In3As2S (P-3m1) / HSE06 / bulk modulus: 72 GPa
Zr3C2 (P-3m1), +1.5% biaxial strain in the (11-20) plane / HSE06 / density of states within about 0.2 eV of the Fermi level: 0.424 states/eV per atom / energy relative to the unstrained cell: 6.700 meV/atom / mean in-plane stress, positive in tension: 4.440 GPa
trigonal InAlN2 (P3m1) / HSE06 / calculated smallest direct gap: 2.167 eV [experimental value: Al0.5In0.5N (alloy, wurtzite, P63mc): optical gap 2.56 eV (film, sputtered on sapphire, degenerate n-type 10^20-10^21 cm-3, Burstein-Moss shifted)]
monoclinic CrCuTe4 (P2/m) / HSEsol / volume: 26 Å³/atom
monoclinic Ga3AlN2P2 (Cm), ε_[010] = +1.5%, uniaxial / r2SCAN / lattice constant a: 12.81 Å / lattice constant b: 3.556 Å / lattice constant c: 6.049 Å / density: 4.412 g/cm³ / mean distance to the nearest neighbour: 2.062 Å / shortest distance from Ga to its first shell of neighbours: 1.970 Å
rhombohedral AlSc3O6 (R3) / PBEsol (remark: without LO-TO splitting) / highest zone-center phonon: 660 cm-1
4H hexagonal silver, ε_[11-20] = -1.2%, uniaxial / MACE-MPA-0 (machine-learned potential) / volume: 18 Å³/atom [experimental value: unstrained Ag (P63/mmc): volume 18.04 Å³/atom (diffraction)]
tetragonal CaMg2Ag2 (I4/mmm) / PBEsol / lowest optical phonon at the zone centre (negative if imaginary): 82.10 cm⁻¹